DFT results

DFT-LDA gives the gallium aluminum nitride GaAlN₂ (space group No. 123) (uniaxially strained by -2% along [001]) a lowest optical phonon frequency at Γ (imaginary shown as negative) of 235.1 1/cm.
GGA-PBEsol predicts that sinoite (Si₂N₂O) (at 12 GPa) has a volume per atom of 11 Å³ per atom. As measured, Si2N2O (Cmc21) at ambient pressure has a volume of 11.76 Å³/atom (diffraction).
PET-MAD-S 1.6 (machine-learned potential) gives the titanium molybdenum nitride TiMoN₂ (space group No. 44) a bulk modulus of 255 GPa.
LAK predicts that intermetallic NiCuSn (space group No. 107) has a computed band gap Eg of 0.0 eV.